Al2B4N3As3 (space group P3m1) (on the lattice of Al2B4N3P3) was studied in PBE+rVV10L, where its calculated band gap equals 0.00 eV. Within SevenNet-0 (machine-learned potential), W2MoCrN4 (space group P3m1) (+2% equibiaxial strain in (10-10), other strain components zero) is found to have an energy relative to the unstrained cell of 20.58 meV/atom and a mean in-plane stress, positive in tension of 15.80 GPa. Within r2SCAN, PdPtNi2Si4 (space group Pm) (uniaxial [010] strain of +4.5%, laterally clamped) is found to have a mean distance to the nearest neighbour of 2.373 Å, a shortest distance from Si to its first shell of neighbours of 2.358 Å and a longest distance from Si to its first shell of neighbours of 2.796 Å. Within HSE06@PBE, smithsonite (ZnCO3) (space group R-3c) is found to have a calculated smallest direct gap of 6.853 eV. Within PET-OMAD-S (machine-learned potential), WMoN2 (space group P-3m1) is found to have a shear modulus (Hill average) of 207.5 GPa, a Young's modulus (Hill average) of 521.7 GPa, an elastic constant C11 of 548.6 GPa, an elastic constant C12 of 248.6 GPa, an elastic constant C13 of 241.8 GPa and an elastic constant C33 of 672.0 GPa. Within PBE+U, Ni9Cu3O16 (space group P-4m2) is found to have a lattice constant a of 5.854 Å and a lattice constant c of 8.274 Å. Within PBEsol, SnWS5 (space group I4mm) is found to have a calculated band gap of 0.00 eV. Within PBE, Ba3Al2Si2 (space group Immm) (+1.5% (100) biaxial strain) is found to have a density of states within about 0.2 eV of the Fermi level of 0.442 states/eV per atom, an energy relative to the unstrained cell of 3.555 meV/atom and a mean in-plane stress, positive in tension of 1.145 GPa. Within r2SCAN, HfTaC (space group P3m1) (remark: doubtful: the cell is unstable against strain in DFT) is found to have an elastic constant C11 of 420.7 GPa, an elastic constant C12 of 100.8 GPa, an elastic constant C13 of 96.24 GPa, an elastic constant C33 of 426.2 GPa and an elastic constant C44 of -16.16 GPa. W2MoGeSi5 (space group Cm) (-2% uniaxial strain along [010]) was studied in PBE, where its lattice constant a equals 12.18 Å, its lattice constant b equals 4.500 Å, its lattice constant c equals 4.597 Å, its density equals 9.082 g/cm³, its mean distance to the nearest neighbour equals 2.601 Å and its shortest distance from Mo to its first shell of neighbours equals 2.595 Å. A 2D sheet of SnSe (under an in-plane biaxial strain of -1%) was studied in revPBE, where its electron affinity equals 3.31 eV. PbSnSTe (space group C2/m) (uniaxially strained by -1% along [010]) was studied in LDA, where its energy relative to the unstrained cell equals 0.508 meV/atom and its uniaxial stress, positive in tension equals -0.581 GPa. SiO2 (space group Ama2) (+1% biaxial strain in the (100) plane) was studied in PBEsol, where its volume equals 15.8 Å³ per atom. In the lab, unstrained SiO2 (P3221) shows a volume of 12.54 Å³/atom (diffraction). PdNiGeSi (space group Pm) (uniaxially strained by +2.4% along [100]) was studied in r2SCAN (remark: doubtful: the k-mesh, or the interpolation on it, may be too coarse), where its energy relative to the unstrained cell equals 1.586 meV/atom and its uniaxial stress, positive in tension equals 0.904 GPa. Ca3ZrCAs2 (space group P-6m2) was studied in MACE-MPA-0 (machine-learned potential), where its volume equals 25.5 Å³ per atom. GeSn2N4 (space group P21/m) (+3.6% shear strain between [100] and [010]) was studied in PBEsol (remark: without LO-TO splitting), where its highest zone-center phonon equals 832 cm⁻¹. A sheet of Bi2Se2Te (-1.6% biaxial strain in its plane) was studied in RPBE+D3, where its energy relative to the unstrained cell equals 4.463 meV/atom and its mean in-plane stress, positive in tension equals -1.339 N/m. A 2D sheet of GaTe was studied in r2SCAN, where its electron affinity equals 3.70 eV. TaV4Mo (space group F-43m) was studied in RPBE (remark: doubtful), where its density of states within about 0.2 eV of the Fermi level equals 0.445 states/eV per atom. Within PBEsol, Fe7Mo (space group Im-3m) (using the Fe7Co cell parameters) is found to have a density of states within about 0.2 eV of the Fermi level of 0.691 states/eV per atom, a spin polarisation near the Fermi level of 12.04 % and a largest spin moment on one atom of 2.283 μB. Within SevenNet-l3i5 (machine-learned potential), Cd2STe (space group R3m) (at 0.5 GPa) is found to have a volume of 30.6 Å³ per atom. K3MoI6 (space group Fm-3m) was studied in PBE, where its magnetic moment equals 0.30 μB per atom. Cd4SSeTe2 (space group Pm) (pressure: 4 GPa) was studied in LDA, where its volume equals 27.7 Å³ per atom. BeHgS2 (space group R3m) was studied in r2SCAN, where its density equals 5.768 g/cm³, its mean distance to the nearest neighbour equals 2.202 Å, its lattice constant a equals 3.755 Å, its lattice constant c equals 19.36 Å and its mean distance from the Be site to its 4 nearest neighbours equals 2.203 Å. AgNiPBr (space group R3m) was studied in r2SCAN (remark: doubtful: it includes the strain energy of another functional's geometry), where its formation energy equals -0.13 eV per atom. Within r2SCAN, NbSnS2 (space group P63/mmc) (at 1.5 GPa) (remark: doubtful) is found to have a density of states within about 0.2 eV of the Fermi level of 0.326 states/eV per atom. Within PBE+U, Ba2Mg2NiF10 (space group C2/m) is found to have a lattice constant a of 18.67 Å, a lattice constant b of 6.008 Å, a lattice constant c of 7.929 Å and a β of the conventional cell of 111.9 °. Cs2Ge2Br3I3 (space group Cm) was studied in LDA, where its hole mass (harmonic mean over directions) equals 0.061 m_e. NbCoSi2 (space group Pmmm) (using the HfCoSi2 cell parameters) was studied in PBEsol, where its magnetic moment equals 0.00 μB per atom. Within PBE, HgIn2Se4 (space group I-4) is found to have an electron effective mass of 0.09 electron masses. Within PBE+D3, rutile-type MgF2 (+1.6% (001) biaxial strain) is found to have a mean electronic relative permittivity of 1.997. Experiment gives unstrained MgF2 (rutile, P42/mnm) an electronic permittivity of 1.9. InGaO3 (space group R-3) (-2.4% (0001) biaxial strain) was studied in GLLB-SC, where its hole mass (harmonic mean over directions) equals 1.627 m_e.